HSE06 predicts that In2SbP (space group I-42d) has a computed smallest direct band-gap energy Eg,dir of 0.76 eV.
HSE06 gives CrF₄Na₂ (space group P2₁/c) a computed smallest direct band-gap energy Eg,dir of 3.82 eV, a theoretical density of 3.16 g/cc and an energy relative to competing phases of 27 meV atom⁻¹.
r2SCANh predicts that corundum-type Ga₂O₃ has a computed smallest direct band-gap energy Eg,dir of 4.83 eV, a theoretical density of 6.52 g/cc and an energy relative to competing phases of 18 meV atom⁻¹. In the lab, Ga2O3 (R-3c) shows a smallest direct gap of 5.32 eV (corundum) and a density of 6.44 g/cm³ (α, X-ray density).
HSE06 gives wurtzite GaN (space group P6₃mc) a computed smallest direct band-gap energy Eg,dir of 3.25 eV. In experiments on it, the band gap is 3.4 eV (wurtzite, at Γ).
r2SCANh predicts that LuO₁₉Ta₇ (space group P6̄c2) has a computed smallest direct band-gap energy Eg,dir of 4.70 eV, a computed Eg (with SOC) of 4.48 eV, a theoretical density of 8.81 g/cc and an energy relative to competing phases of 2 meV atom⁻¹.
HSE06 gives titanite-type AlCaO₅Ta a computed smallest direct band-gap energy Eg,dir of 5.65 eV.
HSE06 gives Mg3In2Se6 (space group P-3m1) a computed smallest direct band-gap energy Eg,dir of 1.54 eV.
HSE06 gives BeTe₄Zn₃ (space group P4̄3m) a computed smallest direct band-gap energy Eg,dir of 2.73 eV and a computed Eg (with SOC) of 2.42 eV.
HSE06 predicts that In₁₂O₁₉Sr (space group P6₃/mmc) has a computed smallest direct band-gap energy Eg,dir of 1.88 eV.
HSE06 predicts that Al₂CaO₄ (space group P2₁/m) has a computed smallest direct band-gap energy Eg,dir of 6.91 eV.
HSE06+D3 predicts that Bi₂Se₃ (space group Pnma) has a computed smallest direct band-gap energy Eg,dir of 1.47 eV, a theoretical density of 8.19 g/cc and an energy relative to competing phases of -62 meV atom⁻¹. In experiments on Bi2Se3 (hexagonal, R-3m), the density is 7.5 g/cm³ (298 K). In experiments on Bi2Se3 (tetradymite, R-3m), the band gap is 0.27 eV (298 K).
HSE06 gives Al5C3N (space group P63/mmc) a computed smallest direct band-gap energy Eg,dir of 3.08 eV, a theoretical density of 3.09 g/cc and an energy relative to competing phases of 45 meV atom⁻¹. When Al5C3N (P63mc) is measured, the density is 3.039 g/cm³ (X-ray density, X-ray diffraction).
HSE06 gives O₄Sn₃Sr (space group P6̄2c) a computed smallest direct band-gap energy Eg,dir of 2.39 eV, a computed Eg (with SOC) of 2.39 eV, a theoretical density of 5.78 g/cc and an energy relative to competing phases of 81 meV atom⁻¹.
HSE06 predicts that Al₂Cu₂S₃Te (space group C2) has a computed smallest direct band-gap energy Eg,dir of 2.39 eV.
r2SCANh predicts that BGa₂O₁₂P₃ (space group P6₃/m) has a computed smallest direct band-gap energy Eg,dir of 6.96 eV, a theoretical density of 3.62 g/cc and an energy relative to competing phases of 17 meV atom⁻¹.
HSE06 predicts that Br₂HTb (space group P6₃/mmc) (remark: 4f levels left out) has a computed smallest direct band-gap energy Eg,dir of 4.78 eV.
HSE06 gives CuMgInTe3 (space group Cm) a computed smallest direct band-gap energy Eg,dir of 1.38 eV, a computed Eg (with SOC) of 1.21 eV, a theoretical density of 5.12 g/cc and an energy relative to competing phases of 20 meV atom⁻¹.
HSE06 predicts that Bi₂O₆Sr (space group P3̄1m) has a computed smallest direct band-gap energy Eg,dir of 2.95 eV and a computed Eg (with SOC) of 2.84 eV. When it is measured, the band gap is 1.93 eV (PbSb2O6 type).
HSE06 gives MnMo2S4 (space group C2/m) a computed smallest direct band-gap energy Eg,dir of 1.10 eV.
HSE06 predicts that S₃Ti (space group P2₁/m) has a computed smallest direct band-gap energy Eg,dir of 1.10 eV. In the lab, S3Ti (P21/m) shows an optical gap of 1.0 eV (rounded literature value).
r2SCANh gives HgCd2S3 (space group Fdd2) a computed smallest direct band-gap energy Eg,dir of 1.47 eV, a computed Eg (with SOC) of 1.46 eV, a theoretical density of 5.67 g/cc and an energy relative to competing phases of 13 meV atom⁻¹.
HSE06 predicts that Al₄As₄CdS (space group Cm) has a computed smallest direct band-gap energy Eg,dir of 1.06 eV.
HSE06 predicts that scheelite-type MoO₄Sr (space group I4₁/a) has a computed smallest direct band-gap energy Eg,dir of 5.25 eV.
HSE06 gives M-type LuTaO4 (space group C2/c) a computed smallest direct band-gap energy Eg,dir of 5.91 eV, a theoretical density of 9.78 g/cc and an energy relative to competing phases of 8 meV atom⁻¹. In the lab, LuTaO4 (phase not stated) shows a density of 9.75 g/cm³.